DFT (LDA) predicts that AgIn2 (R3m) (at 2 GPa) has a volume of 20.6 Å³/atom. When AgIn2 (I4/mcm) at ambient pressure is measured, the volume is 22.17 Å³/atom (diffraction).

DFT-PBEsol predicts that Co4BC (I422) (spin-restricted) has a volume of 8.2 Å³/atom.

DFT (LDA) gives zinc blende GaN a mean electron mass of 0.16 m_e. Experimentally, it has an electron mass of 0.15 m_e (zincblende).

PBE+D3(BJ) gives Ga2SeS (P3m1) a computed smallest direct gap of 1.122 eV.

PBE+D4 predicts that In2BAlN4 (I-4) ((001) in-plane biaxial strain of +2%) has a volume of 11.3 Å³/atom.

rVV10 gives Ge2ScGaTe5 (P3m1) an energy of formation of -0.41 eV/atom.

DFT-PBEsol predicts that WC-type NbN (uniaxially strained by +3% along [1-100]) (remark: without LO-TO splitting) has a top optical phonon of 534 cm-1.

DFT-PBE gives Sc3Ga2AlN6 (Cm) (+1.6% (100) biaxial strain, out-of-plane dimension fixed) (remark: without LO-TO splitting) a top optical phonon of 692 cm-1.

DFT-PBEsol gives B1 ScN ((001) in-plane biaxial strain of -0.75%) (remark: without LO-TO splitting) a top optical phonon of 327 cm-1. In experiments on ScN (Fm-3m), the highest zone-centre phonon is 340.7 cm⁻¹ (film, spectroscopic ellipsometry).

DFT-PBE gives 3C-GaP ((001) in-plane biaxial strain of -3%) a density of 4.160 g/cm³, a mean distance to the nearest neighbour of 2.356 Å, a shortest distance from P to its first shell of neighbours of 2.356 Å, a longest distance from P to its first shell of neighbours of 2.356 Å and a strain normal to the (001) plane of 2.487 %. Experimentally, unstrained GaP (F-43m) has a density of 4.13 g/cm³ (theoretical density).

MEAM (force field) predicts that Fe5Co2Ni3 (P2/m) (uniaxially strained by +1% along [010]) has an energy relative to the unstrained cell of 0.682 meV/atom and a uniaxial stress, positive in tension of 1.884 GPa.

DFT-PBEsol predicts that HFeS2 (Cmcm) (at 12 GPa) (remark: doubtful) has a volume of 12.2 Å³/atom.